orthorhombic CuN2I in Pmma
functional: DFT-r2SCAN
average volume per atom: 24 Å³/atom

rhombohedral manganese iron vanadium telluride MnFeVTe3 in R3m
functional: DFT-PBE
average volume per atom: 22 Å³/atom

rhombohedral lithium metaborate in R3
functional: DFT-r2SCAN
average volume per atom: 11 Å³/atom
measured: LiBO2 (P21/c): volume = 9.26 Å³/atom (diffraction)

Ta2BAs in P63/mmc
functional: r²SCAN+rVV10
average volume per atom: 15 Å³/atom

monoclinic Tl5O4F2 in C2/m
functional: r²SCAN+rVV10
average volume per atom: 19 Å³/atom

monoclinic palladium diselenide in C2/c
functional: optB86b-vdW
average volume per atom: 20 Å³/atom
measured: PdSe2 (Pbca): volume = 21.20 Å³/atom (diffraction)

tetragonal indium monofluoride in P4/nmm
functional: r²SCAN+rVV10
average volume per atom: 19 Å³/atom

monoclinic Ac-Pt-In compound Ac2Pt2In in C2/c
functional: DFT-r2SCAN
average volume per atom: 26 Å³/atom